| Formula | Space group | Case | Theory | Remark | Result | expt. |
|---|---|---|---|---|---|---|
| MnZn3 intermetallic | Pm-3m | - | DFT-PBEsol | not the ground state | volume per atom 13.0 Å3/atom | volume = 14.38 Å³/atom (diffraction) |
| Ni2CuSn intermetallic | Ama2 | +2.4% biaxial strain in the (001) plane, other dimensions held | PET-MAD-S 1.6 (machine-learned potential) | - | energy relative to the unstrained structure 14.89 meV atom⁻¹; average of the two in-plane principal stresses (tension taken as positive) 7.258 GPa | - |
| tetragonal LaOF | P4/nmm | -2.4% uniaxial strain along [110] | DFT-PBEsol | - | lowest optical-branch frequency at the BZ center (negative for an imaginary mode) 122.9 1/cm; orientationally averaged electronic relative permittivity εr,∞ 3.655; orientationally averaged refractive index in the long-wavelength limit 1.912 | - |
| LaLuAl2O6 (lanthanum lutetium aluminum oxide) | I-42m | +3.6% uniaxial strain along [001], other dimensions held | HSE06@PBE | - | computed minimum direct band gap 5.340 eV | - |
| LaYAlScO6 | R3 | - | DFT-PBE | - | elastic constant C13 56.28 GPa; elastic constant C33 202.6 GPa; elastic constant C44 47.58 GPa; VRH Poisson's ratio 0.285; polycrystalline longitudinal sound velocity 6.641 km s⁻¹; transverse acoustic velocity vT in polycrystalline form 3.640 km s⁻¹ | - |
| Na2MnCoAs2 (sodium manganese cobalt arsenide) | P-4m2 | - | PET-OMat-S (machine-learned potential) | - | Voigt–Reuss–Hill shear modulus 26.81 GPa; Young's modulus (Voigt–Reuss–Hill average) 65.98 GPa; elastic constant C11 88.06 GPa; elastic constant C12 19.22 GPa; elastic constant C13 26.76 GPa; elastic constant C33 53.00 GPa | - |
| In3GaSe3S | - | nanosheet, +2.4% biaxial strain in its plane | revPBE+D3(BJ) | - | average electron effective mass 0.19 m_0 | - |
| Cs3BiSbBr9 | P3m1 | +2.4% uniaxial strain along [1-100] | DFT-PBE | - | volume per atom 42.0 Å3/atom | - |
| TaNbO5 (tantalum niobium oxide) | Pmn21 | +1.5% biaxial strain in the (001) plane | DFT (LDA) | - | cell length a 3.868 Å; unit-cell parameter b 3.926 Å; c 12.74 Å; density ρ 6.075 g/cm^3; mean nearest-neighbour distance 1.880 Å; minimum first-shell distance around Nb 1.796 Å | - |
| ZrNb5N6 (zirconium niobium nitride) | Cmmm | at 6 GPa | DFT-r2SCAN | - | density of states within about 0.4 eV of the Fermi energy 0.421 states/eV per atom | - |
| Cu2AuCl3 (copper gold chloride) | P-3m1 | - | DFT-PBEsol | - | lowest optical-branch frequency at the BZ center (negative for an imaginary mode) -68.02 1/cm | - |
| WCrO6 (tungsten chromium oxide) | P21 | - | DFT-PBEsol | - | minimum first-shell distance around W 1.783 Å; distance from W to its farthest first-shell neighbor 2.140 Å | - |
| K2VPbAs2 (potassium vanadium lead arsenide) | Ibam | - | DFT-PBE | - | volume per atom 30.4 Å3/atom | - |
| Ti4AlC2As | P-6m2 | - | DFT-PBEsol | - | volume per atom 13.3 Å3/atom | - |
| rhombohedral bismuth iron oxide | R3c | +1.5% biaxial strain in the (0001) plane | SevenNet-l3i5 (machine-learned potential) | - | energy relative to the unstrained structure 4.776 meV atom⁻¹; average of the two in-plane principal stresses (tension taken as positive) 3.909 GPa | - |
| AgAsF4 | Cmmm | - | DFT-r2SCAN | - | computed band-gap energy 1.62 eV | - |
| TlInZr2O6 (thallium indium zirconium oxide) | Amm2 | - | HSE06@PBE | - | computed band-gap energy 3.94 eV | - |
| caesium silver antimony chloride double perovskite | - | +2% biaxial strain in the (110) plane | PET-OMAD-S+D3(BJ) (machine-learned potential) | - | volume per atom 29.0 Å3/atom | unstrained Cs2AgSbCl6 (Fm-3m): volume = 30.32 Å³/atom (213 K, diffraction) |
| Ni6CSi2 | P-62m | - | RPBE | - | density of states within about 0.2 eV of the Fermi energy 0.290 states/eV per atom | - |
| Sc3GaN4 (scandium gallium nitride) | P4/mmm | - | GW (G0W0 from PBE) | - | computed minimum direct band gap 1.122 eV | - |
| In2SeS | P-6m2 | - | vdW-DF-C09 | - | enthalpy of formation -0.59 eV per atom | - |
| TaSiC2 | R3m | -0.8% uniaxial strain along [1-100] | rVV10 | - | density of states within about 0.2 eV of the Fermi energy 0.389 states/eV per atom; average band velocity magnitude at EF 3.635 10⁵ m/s | - |
| YAl3B2N6 | P3m1 | - | DFT-HSE06 | - | computed band-gap energy 3.40 eV | - |
| IrNi3Si8 | R-3m | -2.4% biaxial strain in the (0001) plane | GFN1-xTB (tight binding) | doubtful: it relaxed to a cell whose proportions differ from the given one's by over 8% | energy relative to the unstrained structure -31.62 meV atom⁻¹; average of the two in-plane principal stresses (tension taken as positive) 5.341 GPa | - |
| HgZnTe2 (mercury zinc telluride) | R3m | +3% biaxial strain in the (0001) plane | DFT-PBEsol | - | volume per atom 32.4 Å3/atom | - |
| Cd2SSe | R-3m | - | DFT-r2SCAN | - | elastic constant C33 120.9 GPa; elastic constant C44 37.25 GPa; VRH Poisson's ratio 0.296; polycrystalline longitudinal sound velocity 4.383 km s⁻¹; transverse acoustic velocity vT in polycrystalline form 2.359 km s⁻¹; Debye temperature from elastic wave velocities 281.0 K | - |
| Sn4Ge3Si3 | R3m | +1.8% shear strain between [11-20] and [0001] | DFT-PBE | - | density of states within about 0.2 eV of the Fermi energy 0.101 states/eV per atom; energy relative to the unstrained structure 0.784 meV atom⁻¹; shear stress 0.501 GPa | - |
| Zn5S2Te3 | R3m | -2.25% uniaxial strain along [1-100], other dimensions held | PET-OMAD-S (machine-learned potential) | - | energy relative to the unstrained structure 3.725 meV atom⁻¹; uniaxial normal stress (compression negative) -2.239 GPa | - |
| Ag2Co2AlGaO6 | Pmm2 | - | DFT-PBE | not the ground state | density of states within about 0.4 eV of the Fermi energy 0.348 states/eV per atom; spin polarization ratio near the Fermi energy -89.80 %; maximum site-projected spin moment 2.381 Bohr magnetons | - |
| AlBNP | P3m1 | on the lattice of GaBNP | optB88-vdW | - | computed band-gap energy 0.00 eV | - |
| elemental silicon-II | - | - | DFT-PBE | - | polycrystalline longitudinal sound velocity 7.693 km s⁻¹; transverse acoustic velocity vT in polycrystalline form 4.220 km s⁻¹; Debye temperature from elastic wave velocities 562.7 K | Si (Fd-3m): longitudinal speed of sound = 9.05 km/s, transverse speed of sound = 5.33 km/s; Si (diamond, Fd-3m): Debye temperature = 645 K (300 K) |
| InGa3Al4N8 (indium gallium aluminum nitride) | Cm | +0.5% uniaxial strain along [001] | r2SCAN+D4 | - | computed minimum direct band gap 2.544 eV | - |